Within HSE06, with the vacuum from r²SCAN+rVV10, a (102) slab of defect chalcopyrite mercury gallium telluride (space group I-4) is found to have an IP (HSE06) of 5.71 eV and a HSE06 electron affinity of 4.18 eV. A (0001) slab of PbAs2O6 (space group P-31m) was studied in HSE06, with the vacuum from r²SCAN+rVV10, where its IP (HSE06) equals 5.72 eV and its HSE06 electron affinity equals 1.87 eV. Within HSE06, with the vacuum from r²SCAN, a (001) slab of indium oxide chloride (space group P4/nmm) is found to have an IP (HSE06) of 9.10 eV and a HSE06 electron affinity of 6.15 eV. Within HSE06, with the vacuum from r²SCAN+rVV10, the (021) surface of PbCu2O2 (space group C2/c) is found to have an IP (HSE06) of 4.88 eV and an electron affinity χ of the lowest-energy surface calculated with HSE06 of 3.40 eV. A (001) slab of BaGe2Cl6 (space group C2/m) was studied in HSE06, with the vacuum from r²SCAN+rVV10, where its IP (HSE06) equals 6.63 eV and its electron affinity χ of the lowest-energy surface calculated with HSE06 equals 3.18 eV. Within HSE06, with the vacuum from r²SCAN+rVV10, a (001) slab of InIO5 (space group C2/m) is found to have an IP (HSE06) of 9.54 eV and an electron affinity χ of the lowest-energy surface calculated with HSE06 of 6.01 eV. A (100) slab of Li2PbZnO4 (space group I-4) was studied in HSE06, with the vacuum from r²SCAN+rVV10, where its IP (HSE06) equals 8.54 eV and its HSE06 electron affinity equals 6.13 eV. Within HSE06, with the vacuum from r²SCAN, a (001) slab of NbWO5Br (space group P21) is found to have an IP (HSE06) of 8.04 eV and a HSE06 electron affinity of 5.26 eV. Within HSE06, with the vacuum from r²SCAN, the (0001) surface of CsLaO2 (space group P-3m1) is found to have an IP (HSE06) of 2.15 eV and a HSE06 electron affinity of -0.17 eV. Within HSE06, with the vacuum from r²SCAN+rVV10, the (100) surface of Ba2ZnAs2 (space group Ibam) is found to have an IP (HSE06) of 2.92 eV and a HSE06 electron affinity of 1.75 eV. A (100) slab of α-germanium(II) sulfide was studied in HSE06, with the vacuum from r²SCAN+rVV10, where its IP (HSE06) equals 5.12 eV and its HSE06 electron affinity equals 3.51 eV. As measured, GeS (Pnma) has an electron affinity of 4.11 eV (photoemission ionisation energy minus band gap). As measured, GeS (orthorhombic layered, Pnma) has an ionisation energy of 5.74 eV (XPS). Within HSE06, with the vacuum from r²SCAN+rVV10, a (11-20) slab of AgCuI2 (space group P3m1) is found to have an IP (HSE06) of 5.73 eV and a HSE06 electron affinity of 3.57 eV. Within HSE06, with the vacuum from r²SCAN+rVV10, a (101) slab of chalcopyrite copper aluminum sulfide is found to have an IP (HSE06) of 6.26 eV and an electron affinity χ of the lowest-energy surface calculated with HSE06 of 3.12 eV. Within HSE06, with the vacuum from r²SCAN+rVV10, a (10-10) slab of lithium hexafluoroplumbate(IV) (space group P-31m) is found to have an IP (HSE06) of 10.56 eV and an electron affinity χ of the lowest-energy surface calculated with HSE06 of 5.18 eV. Within HSE06, with the vacuum from r²SCAN+rVV10, the (001) surface of TlPb2Cl7 (space group P21/m) is found to have an IP (HSE06) of 8.65 eV and a HSE06 electron affinity of 5.62 eV. Within HSE06, with the vacuum from r²SCAN+rVV10, the (0001) surface of ScOI (space group R-3m) is found to have an IP (HSE06) of 5.73 eV and a HSE06 electron affinity of 3.46 eV.